Simulation summary

rocksalt HfC (Fm-3m, No. 225)
functional: GGA-PBE
mean atomic volume: 12.5 Å3/atom

CuPt-ordered GaAlAs$_2$
functional: GGA-PBE
mass density: 4.336 g/cc
average nearest-neighbour interatomic distance: 2.482 angstrom
a: 4.058 angstrom
lattice parameter c: 19.87 angstrom
average As-site bond length (4 nearest neighbors): 2.484 angstrom

tetragonal LaYGa$_2$O$_6$ (P4/mmm, No. 123), at 6 GPa
functional: PBE0@PBE
computed VBM–CBM gap: 5.55 eV

BaMgHfZrO6 (Pmmm)
functional: GGA-PBEsol
mean atomic volume: 13.9 Å3/atom

orthorhombic GdRu$_2$BGe (Cmcm, No. 63)
functional: PBE+U
mean atomic volume: 16.4 Å3/atom

tetragonal EuPdPtAs$_2$ (P4/nmm, No. 129)
functional: GGA-PBE
a: 4.488 angstrom
lattice parameter c: 9.888 angstrom
mass density: 10.06 g/cc
average nearest-neighbour interatomic distance: 2.674 angstrom
shortest bond length from Pd to its first coordination sphere: 2.460 angstrom
longest Pd bond length in the first coordination shell: 2.551 angstrom

monoclinic GaInAlN$_3$ (C2/m, No. 12)
functional: PET-OMat-S+D3(BJ) (machine-learned potential)
mean atomic volume: 10.1 Å3/atom

hexagonal CdS, +2% biaxial strain parallel to (0001)
functional: Stillinger-Weber (force field)
remark: without LO-TO splitting
highest Γ-point phonon frequency: 373 cm⁻¹
experiment: CdS (F-43m): highest zone-centre phonon 246 cm⁻¹ (film, 4.1 nm, 100 K, in situ resonant Raman)

trigonal Sn$_6$O (P-31c, No. 163)
functional: GFN1-xTB (tight binding)
isotropic shear modulus μ (Hill approximation): 64.10 GPa
Hill-averaged Young's modulus: 172.6 GPa
elastic stiffness constant C$_{11}$: 285.0 GPa
elastic stiffness constant C$_{12}$: 147.8 GPa
elastic stiffness constant C$_{13}$: 128.5 GPa
elastic stiffness constant C$_{33}$: 301.2 GPa

orthorhombic YCrO$_3$ (Pnma, No. 62), (001)-plane biaxial strain: +3%, cell clamped out of plane
functional: GGA-PBEsol
remark: not the ground state
average nearest-neighbour interatomic distance: 2.060 angstrom
shortest bond length from O to its first coordination sphere: 2.008 angstrom
longest O bond length in the first coordination shell: 2.304 angstrom

fluorite-type SiO2 (Fm-3m)
functional: GGA-PBE
total energy with respect to the anatase phase: 1038 meV per atom

trigonal SnSi$_5$C$_6$ (P3m1, No. 156), uniaxially strained by +3% along [0001]
functional: GGA-PBEsol
mean atomic volume: 11.5 Å3/atom